First-principles data

Formula & Symmetry & System & Theory & Remark & Atomic volume [Å³/atom] & measured \\
\hline
AgYTe2 & I-42d, #122 & - & r²SCAN & - & 37 & - \\
Ca2Al2Te5 & P-3m1, #164 & -1.6% biaxial strain in the (0001) plane & HSE06+D3 & - & 32 & - \\
InGaO3 & P6_1, #169 & - & HSE06 & - & 16 & InGaO3 (P63/mmc): volume = 11.42 Å³/atom (diffraction) \\
SbF3 & Ama2 & - & rev-vdW-DF2 & doubtful & 16 & volume = 16.76 Å³/atom (diffraction) \\
ScOs2 & Fd-3m, #227 & - & HSE06 & - & 16 & - \\
CaHgGe & Pnma & - & LDA & - & 22 & - \\
RuCoNi2Si8 & R-3m, #166 & at 12 GPa & r²SCAN & - & 13 & - \\
Mg8Pt4Pd2ZnAu & P2/m, #10 & - & HSE06 & - & 16 & - \\
FeNi5 & Cmmm & +4.5% uniaxial strain along [001] & PBEsol & - & 11 & - \\
Al5PtPd2 & I4/mmm, #139 & - & r²SCAN & - & 15 & - \\
In7Te10 & R32 & at 3 GPa & SevenNet-l3i5 (machine-learned potential) & - & 33 & In7Te10 (R32) at ambient pressure: volume = 35.52 Å³/atom (diffraction) \\
Y2Au3Si & Pmm2 & +0.5% biaxial strain in the (100) plane & r²SCAN & - & 21 & - \\
AlB3As4 & R3m, #160 & +2% uniaxial strain along [1-100] & GFN1-xTB (tight binding) & - & 15 & - \\
In2O3 & Pbcn & - & LDA & - & 12 & In2O3 (R-3c): volume = 12.61 Å³/atom (diffraction) \\
NaAuH2S2 & Pm & - & PBEsol & - & 17 & - \\
scheelite-type lutetium orthovanadate & - & - & PET-OMat-S (machine-learned potential) & - & 12 & LuVO4 (I41/amd): volume = 12.80 Å³/atom (298 K, diffraction) \\
LuTaSe4 & P2/c & at 0.5 GPa & PBEsol & - & 23 & - \\
Ni3Ir2Co5 & P3m1 & - & PET-OMat-S (machine-learned potential) & - & 12 & - \\
Mn2Fe2Pt4Ni5 & Cm, #8 & - & PET-OMat-S (machine-learned potential) & - & 13 & - \\
Co3PtNi2 & I4_1/amd, #141 & - & PBEsol & - & 11 & - \\
InGa2AlP4 & P-42m, #111 & - & PET-OMat-S (machine-learned potential) & - & 22 & - \\
GaSb (gallium antimonide) & Cmcm, #63 & - & PET-MAD-S 1.6 (machine-learned potential) & - & 24 & - \\
La4IrO7 & C2/m, #12 & - & PBEsol & - & 15 & - \\
Hf3Pd5 & P4/mmm, #123 & - & MS2 & - & 17 & - \\